First-principles data

samarium manganese titanium oxide (Sm2MnTiO6) [P21/c, #14] was studied in r²SCAN+U, where its heat of formation equals -3.39 eV/atom. La2Zn5Al [Amm2] was studied in DFT-r2SCAN, where its heat of formation equals -0.40 eV/atom. Within DFT-r2SCAN, the (112) surface of Y-Ir-Al compound Y2IrAl8 [P4/mmm, #123] is found to have a surface energy of 1.45 J m⁻². the Sr-Pd-Cu compound SrPd3Cu2 [P6/mmm, #191] was studied in DFT-r2SCAN, where its heat of formation equals -0.39 eV/atom. The (0001) surface of lanthanum aluminum silicide (LaAl2Si2) [P-3m1, #164] was studied in DFT-r2SCAN, where its WF equals 4.31 eV. Within the study of adsorption in HSE06+D4 (starting from r²SCAN's structures), the (11-20) surface of lanthanum beryllium scandium sulfide (La3BeScS7) [P63, #173] is found to have an adsorption energy E_ads of CO calculated using HSE06 with the D4 dispersion correction of -0.57 eV. olivine-type lithium zinc iodide was studied in r²SCAN+rVV10, where its shear modulus μ equals 10 GPa and its E equals 26 GPa. Within r²SCAN+rVV10, with faces that a learned potential relaxed and DFT didn't, Ga2GeTe [I-42d, #122] is found to have an E_form of a 5 nm particle from MLFF-relaxed slabs not re-relaxed in DFT of -0.064 eV/atom. The (001) surface of Mn-Co-Ga compound MnCoGa [I4mm, #107] (slab: large) was studied in RPBE, where its E_ads of CH3 (RPBE) equals 0.52 eV. Within r²SCAN+rVV10, lanthanum magnesium telluride (La2MgTe4) [I-42d, #122] is found to have a volume of 31.4 Å³/atom. Within DFT-r2SCAN, As2K3Te4(100) surface [C2/c, #15] is found to have a WF of 3.92 eV. PbSe2 [P-3m1] was studied in r²SCAN+rVV10, where its barrier height for layer gliding equals 11.11 meV Å⁻² and its sliding barrier ΔE_slide (larger value if there are two inequivalent gaps) equals 11.11 meV Å⁻². ordered ScIn0.75Al0.25 [P4/mmm, #123] was studied in DFT-r2SCAN, where its volume equals 21.5 Å³/atom. the Mn-Pd compound Mn2Pd3 [I4/mmm, #139] was studied in DFT-r2SCAN, where its shear modulus μ equals 63 GPa and its E equals 166 GPa. tin telluride (Sn5Te6) [R-3m, #166] was studied in r²SCAN+rVV10, where its shear modulus μ equals 13 GPa and its E equals 34 GPa. The (111) surface of Nb-Ir compound NbIr5 [Cmmm, #65] was studied in DFT-r2SCAN, where its surface energy equals 3.01 J m⁻². Within DFT-HSE06, lead titanium oxide (Pb3TiO5) [P21, #4] is found to have a theoretical direct band gap of 3.81 eV. Ag2TiO3 [C2/c] was studied in DFT-HSE06, where its volume equals 13.6 Å³/atom. As measured, Ag2TiO3 (C2/c) has a volume of 13.18 Å³/atom (diffraction). Within DFT-r2SCAN, MgAu5 [P-62m] is found to have a volume of 17.4 Å³/atom. Within r²SCAN+rVV10, the (001) surface of Mg2TeO5 [Cmcm] is found to have a surface energy of 0.98 J m⁻². Within r²SCAN+U, Ca8Fe8La8Mn7O48Rh [P1, #1] is found to have a shear modulus μ of 83 GPa and an E of 218 GPa. Bi2O6Te(131) surface [Cmce, #64] was studied in DFT-r2SCAN, where its surface energy equals 0.91 J m⁻². wolframite-type manganese molybdate(11-1) surface was studied in r²SCAN+U+rVV10, where its surface energy equals 0.90 J m⁻². Within DFT-r2SCAN, La3Pt4In7 [C2/m] is found to have a heat of formation of -0.88 eV/atom. the Co-Pd compound Co3Pd5 [P4/mmm, #123] was studied in RPBE (remark: on (001)), where its areal double-layer capacitance C_dl from DFT-RPBE equals 15.6 μF/cm² and its E_pzc from RPBE equals -0.07 V. Ag8Ge3Hg4S8TaTe8 [C2, #5] was studied in r²SCAN+rVV10, where its heat of formation equals -0.19 eV/atom. yttrium manganese silicide (YMn4Si2) [Cmmm, #65] was studied in DFT-r2SCAN, where its crystal density equals 5.56 g/cm3, its decomposition energy (negative if stable) equals 52 meV atom⁻¹, its cohesive energy equals 4.20 eV/atom and its N(E_F) equals 0.33 per eV per atom. Within r²SCAN+rVV10, GeSe2Sr [Pmc21, #26] is found to have a volume of 25.8 Å³/atom. MoPt5 [C2/m] was studied in DFT-r2SCAN, where its heat of formation equals -0.20 eV/atom. Within the single-layer tool (HSE06, on r²SCAN+D4's structure), AsTe2 [C2/m] is found to have a HSE06 energy gap of a single layer in vacuum of 0.94 eV. ordered Hf0.75Ti0.25N(01-18) surface [R-3m, #166] (slab: large) was studied in RPBE, where its DFT-RPBE adsorption energy E_ads of F equals -2.466 eV. Within r²SCAN+rVV10, lithium strontium orthosilicate [P3121, #152] is found to have a crystal density of 3.60 g/cm3, a decomposition energy (negative if stable) of -19 meV atom⁻¹ and a cohesive energy of 5.61 eV/atom.